Simulation summary

Mg2CrMoN4 (P-6m2), superlattice period 1 + 1
functional: PET-OMat-S (machine-learned potential)
cell volume per atom: 9.3 A^3/atom

Cr3Si-type Nb3Rh
functional: PBEsol
cell volume per atom: 16.7 A^3/atom
lab value: volume 16.73 Å³/atom (diffraction)

1T-zirconium(IV) telluride
functional: r2SCAN+D3(BJ)
cell volume per atom: 30.7 A^3/atom

ordered Mg0.5Cd0.5GeP2 (R3m), superlattice period 2 + 2
functional: PBEsol
cell volume per atom: 22.6 A^3/atom

Hf3Nb3Sn2 (R32), superlattice period 1 + 1
functional: r²SCAN
cell volume per atom: 20.1 A^3/atom

titanium monosulphide (P63/mmc)
functional: r²SCAN
cell volume per atom: 14.9 A^3/atom
lab value: volume 15.18 Å³/atom (diffraction)

CsKRbAu3As2 (R-3m), superlattice period 2 + 2
functional: PET-OMAD-S+D3(BJ) (machine-learned potential)
cell volume per atom: 26.5 A^3/atom

Sn3Pb3S2Te4 (Pm)
functional: PBEsol
cell volume per atom: 29.7 A^3/atom

LaAlTe2 (Pm)
functional: TPSSh
cell volume per atom: 29.1 A^3/atom

NiPtAuZn (P4/mmm), 1 + 1 superlattice
functional: PBEsol
cell volume per atom: 13.8 A^3/atom

Ni4CuAgPb2 (Pmm2), superlattice period 1 + 1
functional: r²SCAN
cell volume per atom: 14.5 A^3/atom

Ti2AgAu (Pmm2), 3 + 3 superlattice
functional: r²SCAN
cell volume per atom: 17.0 A^3/atom

Nb2SnSiAs2 (P21/m), 2 + 2 superlattice
functional: r²SCAN
cell volume per atom: 18.0 A^3/atom

HgCdS2 (Cm)
functional: Stillinger-Weber (force field)
cell volume per atom: 25.0 A^3/atom

LaScAl2O6 (P4/mmm), superlattice period 2 + 2
functional: r²SCAN
cell volume per atom: 10.1 A^3/atom

Zr3Ti3CN2 (P31m), superlattice period 1 + 1
functional: HISS
remark: doubtful
cell volume per atom: 14.4 A^3/atom